DFT results

According to MACE-MPA-0 (machine-learned potential), FeCoPd intermetallic [No. 156] has a V/N of 13.1 A^3/atom.
According to PET-OMat-S (machine-learned potential), PbCdSnTe3 (lead cadmium tin telluride) [No. 8] (+3% uniaxial strain along [100]) has a V/N of 33.5 A^3/atom.
Experimentally, KI (Fm-3m) at ambient pressure has a volume of 44.09 Å³/atom (diffraction). According to r2SCAN meta-GGA, B1 potassium iodide (at 4.5 GPa) has a V/N of 36.1 A^3/atom.
According to DFT (PBEsol), Cr2SbTe [P-6m2] has a V/N of 20.1 A^3/atom.
At the DFT (PBE) level, TiSnS2Se2 [No. 8] (-3.6% uniaxial strain along [100]) shows a V/N of 23.9 A^3/atom.
At the PET-OMAD-S (machine-learned potential) level, Zn2SSe [No. 156] (-0.5% biaxial strain in the (0001) plane) shows a V/N of 20.6 A^3/atom.
At the PET-OMat-S (machine-learned potential) level, BaNi2GeAs [No. 8] shows a V/N of 20.6 A^3/atom.
At the MACE-MPA-0 (machine-learned potential) level, HfTiVN3 (hafnium titanium vanadium nitride) [No. 107] (+0.5% biaxial strain in the (001) plane) shows a V/N of 10.3 A^3/atom.